Computed values

Q: What does DFT-PBE give for SrIn2HfO6 [R32] (P = 12 GPa)?
A: The computed electronic band gap is 2.71 eV.

Task: estimate the GLLB-SC result for antiferrodistortive SrTiO3 (under biaxial strain of -2% in the (001) plane) (remark: doubtful).
Answer: average electron effective mass 0.83 m_e
In the lab, unstrained SrTiO3 (I4/mcm) shows an electron mass of 1.5 m_e (single crystal, quantum oscillations).

Q: What does AM05 give for ordered Mg0.75Zn0.25Se [P-43m]?
A: The lowest zone-centre optic mode frequency (negative when imaginary) is 78.83 1/cm.

Task: estimate the DFT-PBE result for L12 ZrAl3 [Pm-3m] (remark: doubtful).
Answer: average band velocity magnitude at E_F 7.056 10⁵ m/s

Q: What does GW (G0W0@PBEsol) give for RuSe2 [Pnnm]?
A: The computed electronic band gap is 0.62 eV.
As measured, RuSe2 (Pa-3) has a band gap of 0.9 eV.

Q: What does DFT-PBE give for anatase (TiO2) (remark: without LO-TO splitting)?
A: The maximum zone-center phonon frequency (no LO-TO splitting) is 599 1/cm.
Measurements on TiO2 (I41/amd) find a highest zone-centre phonon of 639 cm⁻¹ (anatase, powder, Raman).

Q: What does PET-OMAD-S (machine-learned potential) give for bcc Pd?
A: The structural energy difference ΔE relative to the hcp phase is 30.02 meV/atom.

Q: What does DFT-r2SCAN give for cotunnite-type CaF2 (remark: doubtful: it includes the strain energy of another functional's geometry)?
A: The ΔH_f is -4.21 eV/atom.
Measurements on CaF2 (Fm-3m) find a formation enthalpy of -1228 kJ/mol (298 K).

Q: What does PET-MAD-S 1.6 (machine-learned potential) give for ordered Sc0.75Al0.25N [Pmmm]?
A: The ΔH_f is -1.96 eV/atom.

Q: What does PBE+U give for BaBe2V2O8 [P-3m1]?
A: The magnetization M is 0.00 μB per atom.

Q: What does DFT-PBEsol give for a two-dimensional structure of BAs?
A: The ionization potential (IP) is 4.97 eV.

Task: estimate the DFT-PBEsol result for Cs2AuCuO2 [C2/m].
Answer: lowest zone-centre optic mode frequency (negative when imaginary) 30.59 1/cm

Task: estimate the PBE+U result for Na2CrF5 [C2/c].
Answer: mean atomic volume 13.9 A^3/atom

Q: What does DFT-PBE give for wurtzite AlN [P6_3mc] (-3% axial strain in the [11-20] direction)?
A: The mean atomic volume is 10.5 A^3/atom.
When unstrained AlN (P63mc) is measured, the volume is 10.43 Å³/atom (diffraction).

Task: estimate the DFT-PBE result for PdNi3Ge2Si2 [Pm].
Answer: distance from palladium to the closest atom in its first coordination shell 2.373 Å and distance from Pd to its farthest first-shell neighbor 2.914 Å

Task: estimate the DFT-PBE result for Hf2Ge [I4/mcm] (under biaxial strain of -2% in the (001) plane).
Answer: mean atomic volume 19.0 A^3/atom